DFT-r2SCAN run on ordered W0.375Mo0.625N (space group P3m1, No. 156), at 4 GPa finished: volume = 10.0 Å³ per atom
SCAN run on B1 aluminum nitride finished: volume = 8.2 Å³ per atom [lab value: AlN (P63mc): volume 10.43 Å³/atom (diffraction)]
optB88-vdW run on C3Si2Zn2 (space group R3m, No. 160) finished: volume = 11.5 Å³ per atom
DFT-PBEsol run on Mo2Ta (space group Fmmm, No. 69) finished: volume = 16.0 Å³ per atom
DFT-PBE run on OSSr2 (space group R-3m, No. 166) finished: volume = 22.4 Å³ per atom
PW91 run on ordered InGa0.5Al0.5Se3 (space group P-6m2, No. 187), at 0.5 GPa finished: volume = 25.2 Å³ per atom
DFT-PBE run on HfZrMo4N6 (space group R3), -1.6% biaxial strain in the (0001) plane finished: volume = 10.5 Å³ per atom
MACE-MPA-0+D3(BJ) (machine-learned potential) run on In2TeSe (space group Cm), Cm order with 56% unlike pairs finished: volume = 32.6 Å³ per atom
DFT-PBE run on ordered Sn0.5Ge0.25Si0.25O2 (space group Pmmm, No. 47) finished: volume = 10.8 Å³ per atom
DFT-PBEsol run on ordered TlCl0.5I0.5 (space group Amm2, No. 38), -1.5% uniaxial strain along [100] finished: volume = 33.8 Å³ per atom
optB88-vdW run on Se2Te2TiW (space group P3m1, No. 156) finished: volume = 25.0 Å³ per atom
PET-OMat-S (machine-learned potential) run on moganite (silica), +1% uniaxial strain along [001] finished: volume = 13.8 Å³ per atom [lab value: unstrained SiO2 (C2/c): volume 12.67 Å³/atom (298 K, diffraction)]
SevenNet-0 (machine-learned potential) run on ordered Mg0.25Zn0.75O (space group P3m1, No. 156), -2% uniaxial strain along [0001] finished: volume = 12.3 Å³ per atom
SevenNet-l3i5 (machine-learned potential) run on Al8CoNi3 (space group P4/mmm, No. 123) finished: volume = 15.1 Å³ per atom
PET-OMat-S+D3(BJ) (machine-learned potential) run on ordered In0.125Ga0.625Al0.25P (space group Cm, No. 8) finished: volume = 20.8 Å³ per atom
DFT-PBEsol run on Sc5AlN6 (space group C2/m) finished: volume = 10.7 Å³ per atom
DFT (LDA) run on SrRuO3 (space group Cmcm) finished: volume = 11.6 Å³ per atom [lab value: SrRuO3 (Pnma): volume 12.08 Å³/atom (diffraction)]
DFT-PBEsol run on rock-salt zirconium carbide finished: volume = 12.7 Å³ per atom [lab value: volume 12.98 Å³/atom (298 K, diffraction)]
RPBE run on ordered Si0.5Sn0.5 (space group Cm, No. 8) finished: volume = 28.5 Å³ per atom
DFT (LDA) run on Sn4SSe3 (space group Pm) finished: volume = 24.6 Å³ per atom
DFT-PBEsol run on CaBi2 (space group Cmcm) finished: volume = 29.8 Å³ per atom [lab value: volume 30.82 Å³/atom (diffraction)]
MACE-MPA-0 (machine-learned potential) run on LaNaO6Pb2 (space group I-42m, No. 121) finished: volume = 14.9 Å³ per atom
PET-MAD-S 1.6 (machine-learned potential) run on ordered Si2.5Ge0.5N4 (space group Pm, No. 6), +1.2% uniaxial strain along [010] finished: volume = 10.8 Å³ per atom
DFT-PBEsol run on BN3Zn3 (space group P4/mmm, No. 123) finished: volume = 10.3 Å³ per atom
SevenNet-l3i5 (machine-learned potential) run on As2Cl8S2Zn3 (space group C2/m, No. 12), at 2 GPa finished: volume = 22.5 Å³ per atom
MACE-MPA-0 (machine-learned potential) run on Ba2MnCrO6 (space group P4/mmm) finished: volume = 13.1 Å³ per atom
WC run on fluorite calcium fluoride, +1% biaxial strain in the (001) plane finished: volume = 13.5 Å³ per atom [lab value: unstrained CaF2 (Fm-3m): volume 13.59 Å³/atom (diffraction)]
DFT-PBEsol run on CN3Ta4 (space group Pm-3m, No. 221) finished: volume = 10.6 Å³ per atom
DFT-PBE run on FeMg3V5 (space group C2, No. 5) finished: volume = 15.9 Å³ per atom
DFT-PBEsol run on L12 Pd3Fe (space group Pm-3m) finished: volume = 14.0 Å³ per atom
MACE-MPA-0 (machine-learned potential) run on CoTe2Zn (space group R3m, No. 160), -1.5% uniaxial strain along [1-100] finished: volume = 26.5 Å³ per atom
DFT-PBEsol run on Ge3Si3N8 (space group R-3m), -2.4% uniaxial strain along [0001] finished: volume = 8.9 Å³ per atom